DFT results

| Compound | Symmetry | System | Functional | Remark | Result | observed |
|---|---|---|---|---|---|---|
| MoRuSi4C6 | P3m1 | - | HSE06 | - | min. optical phonon freq. at Γ (imag. as negative) 77.15 cm⁻¹ | - |
| Ca4Si2Se7S | Pm | +1.6% biaxial strain in the (100) plane, other dimensions held | TASK | - | calculated electronic band gap 3.68 eV | - |
| CoSnGe | F-43m | - | LDA | without LO-TO splitting | highest phonon wavenumber at q = 0 (without LO–TO splitting) 211 cm⁻¹ | - |
| CrAlCl6 | R-3 | - | HSE06+BSE | - | lowest direct exciton binding energy 2.238 eV; spectral position of the lowest-energy bright exciton 2.716 eV | - |
| Zn3PI3 | Pm | -2.4% uniaxial strain along [100] | r2SCAN | - | min. optical phonon freq. at Γ (imag. as negative) 37.63 cm⁻¹; relative permittivity εr (electronic contribution, averaged over directions) 5.426; n_avg (long-wavelength limit, mean over directions) 2.329 | - |
| LiSO3F (lithium fluorosulfonate) | C2/m | +1.5% biaxial strain in the (001) plane | r²SCAN+D3(BJ) | - | first-shell F bond distance (max.) 1.572 angstrom; lattice strain Δd/d0 of the (001) planes -0.652 % | - |
| BiCaBaSbO6 | R3 | - | HSE06 | - | calculated electronic band gap 3.27 eV | - |
| Zn3CdBe3Se7 | R3m | - | PBEsol | - | elastic modulus C13 40.12 GPa; elastic modulus C33 140.2 GPa; elastic modulus C44 27.09 GPa; Poisson's ratio (Voigt–Reuss–Hill average) 0.297; polycrystalline P-wave velocity 4.620 km s⁻¹; shear sound speed (polycrystalline) 2.483 km s⁻¹ | - |
| BiAu2CuSe4 | I-42m | - | HSE06 | doubtful: the cell and its end members may not have kept one structure | ΔE_mix vs. I-42m Cu3BiSe4 and I-42m Au3BiSe4 8.412 meV per atom | - |
| Sr2IrPdN2 | Pmmm | - | MACE-MPA-0 (machine-learned potential) | without LO-TO splitting | highest phonon wavenumber at q = 0 (without LO–TO splitting) 599 cm⁻¹ | - |
| Cu2HfZr3 | P4/mmm | - | HSE06 | - | near-Fermi-level density of states (DOS, window half-width ≈ 0.2 eV) 0.918 states/eV per atom | - |
| BiLi4RbCsSb | Pmm2 | at 8 GPa | PET-OMat-S (machine-learned potential) | without LO-TO splitting | highest phonon wavenumber at q = 0 (without LO–TO splitting) 468 cm⁻¹ | - |
| TaNbNi4Al6 | I4/mmm | - | PET-OMat-S (machine-learned potential) | without LO-TO splitting | highest phonon wavenumber at q = 0 (without LO–TO splitting) 345 cm⁻¹ | - |
| MnFe | Cmmm | - | PBEsol | doubtful | mean atomic volume 10.4 Å³/atom | - |
| delafossite copper aluminum oxide | R-3m | +1.6% uniaxial strain along [11-20], other dimensions held | r2SCAN | - | low-frequency dielectric constant 9.1 | unstrained CuAlO2 (R-3m): static permittivity 5.5 (single crystal, along c, polarized infrared reflectance) |
| CrBaF6 | R-3m | +0.5% biaxial strain in the (0001) plane | PBEsol | without LO-TO splitting | highest phonon wavenumber at q = 0 (without LO–TO splitting) 601 cm⁻¹ | - |